Simulation summary

r2SCAN meta-GGA run on ordered Ti0.75Zr0.25O2 in #115 (remark: doubtful) finished: mh* (harmonic average over directions) = 1.212 m_0
SevenNet-l3i5+D3(BJ) (machine-learned potential) run on scandium(III) telluride in #166 finished: B0 = 28 GPa
DFT (PBE) run on scandium aluminate in #161, (0001) biaxial strain, ε = +2% finished: εzz (z normal to the (0001) plane) = -1.394 %
DFT (PBE) run on Ti2ZrTa2Si5 in #160 finished: ρ = 6.601 g/cm^3, mean distance to the closest neighbouring atom = 2.572 Å, lattice constant a = 3.674 Å, unit-cell edge length c = 44.50 Å, average nearest-neighbor distance at the 6-coordinate Zr site = 2.682 Å
DFT (PBEsol) run on FeCoNi in #156, ε_[0001] = -1.5%, uniaxial finished: density of states within about 0.2 eV of the Fermi energy = 1.291 states/eV per atom, Fermi velocity averaged over the Fermi surface = 2.346 10⁵ m/s, spin polarization P close to the Fermi level = -60.59 %, largest atomic spin magnetic moment = 2.335 Bohr magnetons, strain energy = 2.862 meV/atom, uniaxial tensile stress (negative in compression) = -5.048 GPa
DFT (PBEsol) run on ordered Ge0.5Si0.5O2 in #18 finished: lattice constant a = 4.198 Å, b = 4.645 Å, unit-cell edge length c = 5.205 Å, ρ = 5.389 g/cm^3, mean distance to the closest neighbouring atom = 1.807 Å
DFT (PBEsol) run on HfZrN2 in Pmma finished: atomic volume = 11.6 Å3/atom
PBE0@PBE run on strontium aluminum niobate in #123, +1.6% equibiaxial strain in (001), other strain components zero finished: calculated band gap Eg = 3.25 eV
DFT (PBEsol) run on Ta3VO10 in #6, +3% equibiaxial strain in (001), other strain components zero (remark: doubtful) finished: electron effective mass = 3.93 m_0
revTPSS run on yttrium niobate in #115 finished: mh* (harmonic average over directions) = 1.332 m_0
r2SCAN meta-GGA run on CsNiSi3O8 in #5 finished: largest atomic spin magnetic moment = 2.020 Bohr magnetons
WC run on LaTiO2Te in P4/mmm (remark: doubtful) finished: largest atomic spin magnetic moment = 0.000 Bohr magnetons
DFT (PBEsol) run on rhombohedral antimony, (0001) biaxial strain, ε = +2% finished: frequency of the lowest Γ-point optical mode (negative values denote imaginary frequencies) = 70.06 1/cm
AM05 run on TiMoRu2 in P4/mmm, +3% uniaxial strain along [001], other dimensions held finished: density of states within about 0.2 eV of the Fermi energy = 0.792 states/eV per atom, Fermi velocity averaged over the Fermi surface = 4.313 10⁵ m/s
PW91 run on Ni2SO in #123 (remark: doubtful) finished: atomic volume = 11.3 Å3/atom
DFT (PBEsol) run on chalcopyrite AgGaS2 in I-42d (remark: without LO-TO splitting) finished: maximum zone-center phonon frequency (no LO-TO splitting) = 351 1/cm [experiment: highest zone-centre phonon 368.3 cm⁻¹ (E(TO) mode)]